Calculated properties

formula & symmetry & case & experimental value & functional & theoretical bandgap [eV] \\
\hline
zinc-blende indium phosphide & F$\bar{4}$3m & - & band gap = 1.35 eV (sphalerite, at Γ) & PW91 & 0.44 \\
ordered Ge$_{0.5}$Si$_{2.5}$N$_{4}$ & Pm & +2% axial strain in the [010] direction & - & HSE06@PBE & 5.23 \\
alpha-Ga4GeO8 & C2/m & at 6 GPa & - & GGA-PBE & 2.33 \\
InGa2Sb3 & C222 & - & - & PBE+rVV10L & 0.00 \\
MgHf$_{2}$O$_{5}$ & Cmcm & - & - & r²SCAN & 5.51 \\
half-Heusler YNiBi & F-43m & - & - & GGA-PBE & 0.21 \\
HfZrS$_{2}$Se$_{2}$ & Cm & +1.5% axial strain in the [001] direction & - & HSE06 & 1.18 \\
Pb$_{4}$SnSeTe$_{4}$ & R3m & - & - & GGA-PBE & 0.58 \\
ordered CuS$_{0.5}$Te$_{0.5}$ & Cm & in the Mn$_{2}$STe lattice & - & GGA-PBEsol & 0.00 \\
HfTiWN$_{3}$ & P3m1 & - & - & GGA-PBEsol & 0.00 \\
In$_{6}$P$_{4}$SbAs & C2 & - & - & GGA-PBE & 0.00 \\
Mg$_{2}$ZnO$_{3}$ & Immm & (001) in-plane biaxial strain of +3% & - & GGA-PBEsol & 2.56 \\
LaYLuScO$_{6}$ & R3 & - & - & HSE06 & 5.56 \\
HgSiO$_{3}$ & C2/m & - & - & GGA-PBEsol & 0.52 \\
antimony telluride & R$\bar{3}$m & at a pressure of 4 GPa & Sb2Te3 (R-3m) at ambient pressure: band gap = 0.3 eV (300 K) & PBE0 & 0.00 \\
Li$_{2}$TaNbO$_{6}$ & R3 & - & - & PBE0@PBE & 6.70 \\
ordered W$_{0.5}$Mo$_{0.5}$S$_{2}$ & P2/m & - & W0.5Mo0.5S2 (alloy, P63/mmc): band gap = 1.4 eV (photoluminescence at ambient conditions) & LDA & 0.00 \\
barium zinc oxysulfide & Cmcm & - & optical gap = 3.9 eV (give or take 0.3, at an unstated temperature, by diffuse-reflectance spectroscopy) & HSE06 & 3.41 \\
ordered AlP$_{0.5}$As$_{0.5}$ & P3m1 & (0001) in-plane biaxial strain of +1% & - & HSE06@PBE & 2.05 \\
cuprite (cuprous oxide) & - & - & band gap = 2.2 eV (direct) & GW (G0W0 from PBE) & 1.09 \\
3C-silicon carbide & F$\bar{4}$3m & (110) in-plane biaxial strain of +0.75% & unstrained SiC (β (cubic, diamond-type), F-43m): band gap = 2.2 eV & GW (G0W0 from PBE) & 2.07 \\
ordered Ge$_{0.5}$Si$_{0.5}$O$_{2}$ & I$\bar{4}$ & - & - & r²SCAN & 5.49 \\
chalcopyrite ZnGeAs2 & I-42d & +4.5% biaxial strain in the (001) plane & unstrained ZnGeAs2 (chalcopyrite, I-42d): band gap = 1.15 eV (300 K) & HSE03 & 0.34 \\
KCu$_{4}$O$_{3}$ & P4/mmm & - & - & GGA-PBE & 0.00 \\